{"compound": "tetragonal lutetium niobate", "space_group": "#115", "method": "DFT (PBE)", "mean atomic volume [Å³ per atom]": 11.5}
{"compound": "monoclinic GeSiSn2", "space_group": "#12", "system": "ε_biax = +3% in the (100) plane", "method": "DFT (LDA)", "mean atomic volume [Å³ per atom]": 27.4}
{"compound": "VOCl", "space_group": "Pmmn", "system": "-2.4% biaxial strain in the (001) plane", "method": "hybrid DFT (HSE06)", "net magnetic moment μ [Bohr magnetons per atom]": 0.67}
{"compound": "ReSSe", "system": "sheet", "method": "vdW-DF-C09", "remark": "doubtful", "E_vac − EF [eV]": 4.42}
{"compound": "tetragonal KMgSb", "space_group": "#129", "method": "r2SCAN+D4", "calculated bandgap energy [eV]": 1.72}
{"compound": "hexagonal strontium hydride chloride", "space_group": "#194", "method": "PET-OMAD-S (machine-learned potential)", "elastic stiffness coefficient c44 [GPa]": 29.31, "Poisson's ratio from the Hill-averaged bulk and shear moduli": 0.190, "polycrystalline longitudinal sound velocity [km s⁻¹]": 4.852, "shear sound speed (polycrystalline) [km s⁻¹]": 3.003, "θD from elastic constants [K]": 368.3}
{"compound": "orthorhombic gallium dichloride", "space_group": "#52", "method": "DFT (PBE)", "remark": "doubtful", "harmonic average of the effective mass of holes over crystal directions [m_0]": 2.299}
{"compound": "trigonal Al2AsInP2", "space_group": "#156", "method": "DFT (PBE)", "shear sound speed (polycrystalline) [km s⁻¹]": 3.235, "θD from elastic constants [K]": 374.2}
{"compound": "orthorhombic BaGe2Zr", "space_group": "#31", "system": "under uniaxial strain of +1% in the [010] direction", "method": "DFT (LDA)", "electronic density of states near the Fermi level (within about 0.2 eV) [states/eV per atom]": 0.607, "strain energy per atom [meV/atom]": 0.619, "uniaxial stress (+ tensile, − compressive) [GPa]": 0.946}
{"compound": "trigonal C2SiTa", "space_group": "#156", "system": "ε_biax = +0.5% in the (0001) plane", "method": "AM05", "remark": "doubtful", "electronic density of states near the Fermi level (within about 0.4 eV) [states/eV per atom]": 0.184}
{"compound": "rhombohedral C2HfZr", "space_group": "#166", "method": "DFT (r2SCAN)", "remark": "without LO-TO splitting", "highest phonon wavenumber at q = 0 (without LO–TO splitting) [cm-1]": 688}
{"compound": "AgAl", "space_group": "P-6m2", "system": "+2.4% biaxial strain in the (0001) plane", "method": "DFT (PBE)", "electronic density of states near the Fermi level (within about 0.2 eV) [states/eV per atom]": 0.271, "⟨vF⟩ [10⁵ m/s]": 9.719, "strain energy per atom [meV/atom]": 8.506, "average in-plane stress (σxx + σyy)/2 (tensile > 0) [GPa]": 3.102}
{"compound": "hexagonal NbPbS2", "space_group": "#194", "method": "DFT (PBEsol)", "E_f [eV atom⁻¹]": -0.98}
{"compound": "ZrSiO4", "space_group": "R-3m", "observed": "ZrSiO4 (phase not stated): formation enthalpy -2034.7 kJ/mol (298 K)", "method": "SevenNet-0+D3(BJ) (machine-learned potential)", "E_f [eV atom⁻¹]": -2.77}
{"compound": "MgZn4SeTe4", "space_group": "Imm2", "system": "-2.4% uniaxial strain along [001]", "method": "DFT (PBE)", "calculated bandgap energy [eV]": 1.19}
{"compound": "monoclinic InN6Sc4Y", "space_group": "#8", "method": "WC", "harmonic average of the effective mass of holes over crystal directions [m_0]": 0.482}
{"compound": "monoclinic Cd2N4SiSn", "space_group": "#7", "method": "LAK", "calculated bandgap energy [eV]": 1.20}
{"compound": "MoSeTe", "system": "two-dimensional crystal, in-plane strain: +2.4%, biaxial", "method": "HSE06@PBE", "valence band maximum below the vacuum level [eV]": 5.24}
{"compound": "monoclinic Nb3O8Zr", "space_group": "#8", "system": "in the unit cell of ZrTi3O8", "method": "DFT (PBE)", "electronic density of states near the Fermi level (within about 0.4 eV) [states/eV per atom]": 0.246}
{"compound": "orthorhombic Cr2N4TiZr", "space_group": "#25", "system": "under uniaxial strain of +0.5% in the [010] direction", "method": "DFT (PBEsol)", "electronic density of states near the Fermi level (within about 0.2 eV) [states/eV per atom]": 0.265, "spin polarization near the Fermi level [%]": -51.29, "maximum atom-resolved spin moment [μB]": 2.256, "strain energy per atom [meV/atom]": 0.350, "uniaxial stress (+ tensile, − compressive) [GPa]": 2.526}
{"compound": "Al2TaNbO8", "space_group": "Pnc2", "system": "+0.75% biaxial strain in the (100) plane", "method": "DFT (r2SCAN)", "a-axis length [angstrom]": 4.730, "b [angstrom]": 4.510, "c [angstrom]": 11.38, "density ρ [g/cm³]": 6.236, "average nearest-neighbor distance ⟨dNN⟩ [angstrom]": 1.886, "shortest center-to-vertex distance in the Al coordination polyhedron [angstrom]": 1.874}
{"compound": "hexagonal InMg14Sb", "space_group": "#187", "method": "MACE-MPA-0 (machine-learned potential)", "bulk modulus [GPa]": 39}
{"compound": "L10 PtZn", "method": "PET-OMat-S (machine-learned potential)", "bulk modulus [GPa]": 171}
{"compound": "B2 NiAl", "space_group": "Pm-3m", "observed": "bulk modulus 158 GPa", "method": "DFT (PBE)", "bulk modulus [GPa]": 158}
{"compound": "cubic BiFeRu2", "space_group": "#225", "method": "DFT (r2SCAN)", "lowest optical phonon frequency at Γ (imaginary shown as negative) [cm-1]": 172.7}
{"compound": "orthorhombic HfSe4Sn", "space_group": "#65", "method": "DFT (r2SCAN)", "density ρ [g/cm³]": 6.362, "average nearest-neighbor distance ⟨dNN⟩ [angstrom]": 2.641, "a-axis length [angstrom]": 8.930, "b [angstrom]": 9.098, "c [angstrom]": 3.939, "mean Hf-site bond distance (CN = 6) [angstrom]": 2.648}
{"compound": "anti-CdI2-type dititanium oxide", "system": "(0001) plane strained biaxially by -4.5%, remaining dimensions unchanged", "method": "GFN1-xTB (tight binding)", "lowest optical phonon frequency at Γ (imaginary shown as negative) [cm-1]": 164.3}
{"compound": "tetragonal PZT 50/50", "space_group": "#99", "system": "(001) plane strained biaxially by -4.5%, remaining dimensions unchanged", "method": "DFT (PBEsol)", "strain energy per atom [meV/atom]": 64.04, "average in-plane stress (σxx + σyy)/2 (tensile > 0) [GPa]": -18.65}
{"compound": "rhombohedral scandium aluminate", "space_group": "#155", "observed": "ScAlO3 (Pnma): volume 9.30 Å³/atom (293 K, diffraction)", "method": "DFT (PBEsol)", "mean atomic volume [Å³ per atom]": 10.0}
{"compound": "monoclinic S4SnZr", "space_group": "#10", "system": "uniaxially strained by +2% along [001], zero transverse strain", "method": "PBE+D3(BJ)", "lowest optical phonon frequency at Γ (imaginary shown as negative) [cm-1]": 38.56}
{"compound": "cubic Ge3Na", "space_group": "#221", "method": "DFT (PBE)", "remark": "doubtful: it includes the strain energy of another functional's geometry", "E_f [eV atom⁻¹]": 0.14}
{"compound": "hexagonal Ge3N8Si3", "space_group": "#174", "method": "DFT (PBEsol)", "a-axis length [angstrom]": 7.864, "c [angstrom]": 3.006, "density ρ [g/cm³]": 4.272, "average nearest-neighbor distance ⟨dNN⟩ [angstrom]": 1.772}